MGGAC run on BFO in P4mm finished: theoretical band gap = 1.96 eV
DFT (PBEsol) run on CuCo in Pmma finished: theoretical band gap = 0.00 eV
optB88-vdW run on intermetallic LuGaSn₂ in P4/nmm finished: theoretical band gap = 0.00 eV
revTPSS run on ordered In₀.₅Al₁.₅AsBi in P3m1 finished: theoretical band gap = 0.00 eV
HSE03 run on ordered BaZr₀.₇₅Ti₀.₂₅O₃ in P4/mmm, under an applied pressure of 2 GPa finished: theoretical band gap = 2.96 eV
r2SCAN+D3(BJ) run on NbWMo2Se8 in Imm2 finished: theoretical band gap = 0.00 eV
DFT-LDA run on C₅H₅NO₃ in Pnma, under an applied pressure of 2 GPa finished: theoretical band gap = 3.65 eV
HSE06 hybrid DFT run on B20 manganese monogermanide finished: theoretical band gap = 0.00 eV; vs experiment: band gap 0 eV (a metal, no gap)
HSE06 hybrid DFT run on Ba₂AgLiTe₂F₂ in P4̄m2, [001]–[100] shear strain: +6.75% finished: theoretical band gap = 2.91 eV
r2SCAN+D3(BJ) run on La₄H₁₁F in Cm finished: theoretical band gap = 1.47 eV
PBE0 run on hafnium tungsten sulfide (HfW₂S₈) in P3̄m1 finished: theoretical band gap = 2.06 eV
GAM run on Ni7Pb in Fm-3m finished: theoretical band gap = 0.00 eV
HSE06 hybrid DFT run on ordered GaSb₀.₅As₀.₅ in Cmmm (remark: doubtful: a label or description may not fit the structure that was computed) finished: theoretical band gap = 0.74 eV; vs experiment: GaSb0.5As0.5 (alloy, F-43m): band gap 0.81 eV
DD-r2SCANH run on C14H4S12 in P-1 finished: theoretical band gap = 2.67 eV
optB86b-vdW run on intermetallic WRu₆Al₅ in Cmmm finished: theoretical band gap = 0.00 eV
mBEEF run on AgCuTeO4 in I-4 finished: theoretical band gap = 0.00 eV
HSE06 hybrid DFT run on FeIrSe3 in Cmc21, on the lattice of FeCoSe3 finished: theoretical band gap = 0.00 eV
HSE06 hybrid DFT run on intermetallic Co₃CuNi₄ in P2/m finished: theoretical band gap = 0.00 eV
TPSS run on TiNiB in P-3m1, on the lattice of TiAuB finished: theoretical band gap = 0.00 eV
MS-B86bl run on half-Heusler DyAuPb finished: theoretical band gap = 0.00 eV
rMS-RPBEl run on In₂Au₄SbBi in F222 finished: theoretical band gap = 0.00 eV
HSE06+D3(BJ) run on C₁₆H₄Cl₄N₄ in P1̄, biaxially strained by +0.5% in the (010) plane finished: theoretical band gap = 2.27 eV
SCAN0 run on thallium antimony ditelluride in R3̄m finished: theoretical band gap = 0.93 eV
GFN1-xTB (tight binding) run on ordered NbMo₀.₅W₀.₅Se₄ in Pm, biaxially strained by +1% in the (001) plane (remark: doubtful: it relaxed to a cell whose proportions differ from the given one's by over 8%) finished: theoretical band gap = 0.00 eV
MS2 run on potassium thallium chloride (KTlCl₂) in R3̄m finished: theoretical band gap = 3.98 eV
DFT (PBEsol) run on potassium silver mercury sulfide (KAgHgS₂) in C2/m, biaxially strained by -1.5% in the (010) plane finished: theoretical band gap = 0.34 eV
HSE06 hybrid DFT run on ordered In₀.₁₂₅Al₀.₈₇₅As₀.₈₇₅P₀.₁₂₅ in Cm, under an applied pressure of 4 GPa finished: theoretical band gap = 1.91 eV
GW (G0W0 from r2SCAN) run on Pb3CdTe4 in R-3m finished: theoretical band gap = 0.77 eV
HSE06 hybrid DFT run on tantalum cobalt germanide (TaCoGe₂) in P4/nmm finished: theoretical band gap = 0.00 eV
DFT (PBEsol) run on SrAu2BiF8 in P-1 finished: theoretical band gap = 0.00 eV
GW (G0W0 from HSE06) run on SnH₂Br₂ in C2/c finished: theoretical band gap = 6.04 eV
optPBE-vdW run on Mg3Al2O6 in R3m finished: theoretical band gap = 3.93 eV